Rb2LiCrBr6 (P-3m1); r2SCAN+rVV10; max. atomic spin moment m$_{s}$: 2.945 μB
RbFe$_{2}$Te$_{3}$ (C222$_{1}$); HSE06; max. atomic spin moment m$_{s}$: 3.483 μB
(010) nickel(II) tungstate surface (P2$_{1}$/c), 9.3 Å film; vdW-DF-cx; max. atomic spin moment m$_{s}$: 1.554 μB
ZnMnAsO (P4/nmm); r²SCAN; max. atomic spin moment m$_{s}$: 3.871 μB
Sr3NiIrO6 (R-3c); r²SCAN; max. atomic spin moment m$_{s}$: 1.655 μB; vs experimental value: ordered moment 1.5 μB (rhombohedral chain structure (K4CdCl6-type), for Ni, 2 K, neutron powder diffraction)
Li$_{2}$CaHfF$_{8}$ (I-4), neutral vacancy on the fluorine sublattice (next to 1 Li), 24-atom cell; MS1 (remark: doubtful: differences from other cells or methods may come from unequal k-meshes, smearings or other settings); max. atomic spin moment m$_{s}$: 0.295 μB
BaSr$_{2}$FeO$_{5}$, thin film exposing the (010) face, about 12 Å thick (on the ordered crystal's own axes), with S for the outermost O; HSE12; max. atomic spin moment m$_{s}$: 4.096 μB
zircon-type gadolinium chromate(V); HSE12s; max. atomic spin moment m$_{s}$: 6.968 μB; vs experimental value: ordered moment 6.8 μB (for Gd, 2 K, neutron powder diffraction)
Cs2PuO2Cl4 (C2/m); vdW-DF2; max. atomic spin moment m$_{s}$: 2.175 μB
(101) Cu$_{2}$ZrF$_{8}$ surface (I422), 14.1 Å film; HSE06; max. atomic spin moment m$_{s}$: 0.841 μB
VInF$_{3}$ (C2/m); vdW-DF; max. atomic spin moment m$_{s}$: 2.273 μB
Mn$_{2}$GeBr$_{6}$ (C2/m); LDA; max. atomic spin moment m$_{s}$: 4.762 μB
FeNi6Ag (P4/mmm), Cr substituting for Fe, 1 in 4; r²SCAN; max. atomic spin moment m$_{s}$: 3.113 μB
Fr$_{3}$FeF$_{6}$ (Fm-3m); OFR2; max. atomic spin moment m$_{s}$: 4.150 μB
γ-tungsten(VI) oxide, substitutional lanthanum on the tungsten site (site 2 of 2), 1 in 8; r²SCAN; max. atomic spin moment m$_{s}$: 0.849 μB
CoAg$_{2}$Cu (P3m1), substitutional cadmium on the copper site (next to 3 Ag, 3 Co and 6 Cu), 8.33% Cd; PBEsol; max. atomic spin moment m$_{s}$: 1.795 μB
(101) EuAgSeF surface (P4/nmm), 11.1 Å film; HSE06; max. atomic spin moment m$_{s}$: 6.870 μB
(110) Co$_{3}$In$_{2}$O$_{8}$ surface (C2/m), 9.9 Å film; HISS; max. atomic spin moment m$_{s}$: 2.303 μB
KAgReBr$_{6}$ (P312); PBEsol; max. atomic spin moment m$_{s}$: 2.078 μB
(11-20) KLiMnCl$_{6}$ surface (P312), 6.2 Å film; r²SCAN; max. atomic spin moment m$_{s}$: 3.588 μB
(001) scheelite erbium orthovanadate surface, 11.0 Å film; PBEsol; max. atomic spin moment m$_{s}$: 2.889 μB
α-TeVO$_{4}$ (P2$_{1}$/c); PBEsol; max. atomic spin moment m$_{s}$: 0.781 μB
(100) uranium oxysulphide surface (P4/nmm), 3.7 Å film; r2SCAN+SOC; max. atomic spin moment m$_{s}$: 1.943 μB; magnitude of the largest atomic orbital magnetic moment: 0.993 μB
(11-20) Cs$_{2}$LiCrBr$_{6}$ surface (P-3m1), 11.2 Å film; vdW-DF2; max. atomic spin moment m$_{s}$: 2.850 μB
Na16SbSe15 (P3m1); LDA (remark: doubtful: the moment doesn't fit the electron count, so bands are partly filled on this k-mesh); max. atomic spin moment m$_{s}$: 0.363 μB
Ba3FeO4 (R-3c); PBEsol+U; max. atomic spin moment m$_{s}$: 3.570 μB
Mn$_{2}$RuC$_{6}$N$_{6}$ (P-31m); r²SCAN; max. atomic spin moment m$_{s}$: 4.392 μB
La2WO6 (P21/c), Cl substituting for O (site 2 of 3), 8.33% Cl; AM05 (remark: doubtful: differences from other cells or methods may come from unequal k-meshes, smearings or other settings); max. atomic spin moment m$_{s}$: 0.544 μB
Ba2LaFeO6 (Fm-3m); LDA+U (remark: not the ground state); max. atomic spin moment m$_{s}$: 2.799 μB
Zn$_{2}$MnPN$_{4}$ (Fmm2); PBEsol; max. atomic spin moment m$_{s}$: 3.190 μB
CsSnF$_{2}$Br (Cm), neutral lithium in an interstitial position, 35-atom cell; PBEsol (remark: doubtful); max. atomic spin moment m$_{s}$: 0.096 μB
Ba$_{2}$LaTaO$_{6}$ (R-3), substitutional cadmium on the lanthanum site, 1 in 4; r²SCAN; max. atomic spin moment m$_{s}$: 0.079 μB